Calculated properties

hexagonal Cr3Fe3Si2P [P-62m] by r2SCAN => largest atom-resolved magnetic moment 2.72 Bohr magnetons, saturation magnetisation μ_0M_s 0.00 T, abs((N_↑ − N_↓)/(N_↑ + N_↓)) at E_F 0.00 %
MnF3 [C2/c] by r²SCAN+U+rVV10 => V/N 12.0 Å³ per atom [experiment: volume 12.55 Å³/atom (diffraction)]
hexagonal Nb2Fe3Si [P63/mmc] by r2SCAN => V/N 13.4 Å³ per atom
triclinic Cu2PtRuO5 [P1] by r2SCAN => net magnetization 0.03 μ_B/atom
orthorhombic BaSrGa2Se5 [Pca21] by r2SCAN => V/N 30.0 Å³ per atom
orthorhombic InWN3 [Cmme] by HSE06 => calculated direct gap E_g^dir 1.94 eV
tetragonal CaY4Co4RuC5 [P42/m] by r2SCAN => G 64 GPa, Young's modulus 165 GPa
monoclinic V5Te4 [C2/m] by r²SCAN+rVV10 => V/N 21.5 Å³ per atom
monoclinic LiSiBO4 [Pc] by evGW0 from r²SCAN => smallest direct gap from eigenvalue self-consistent GW0 10.67 eV
tetragonal Sc7Pd3H8 [P4/mmm] by the RPA on a reaction (on r²SCAN's orbitals, with some energies from r²SCAN) (remark: with the correction of another form of a product) => reaction energy for H2 release in the random phase approximation 1.89 eV per molecule
Nb2MoTe4 [P-1] by r²SCAN+rVV10 (remark: the magnetic order is undecided) => net magnetization 0.05 μ_B/atom
tetragonal LiCa2NiN2 [P42/mnm] by PBEsol => V/N 14.8 Å³ per atom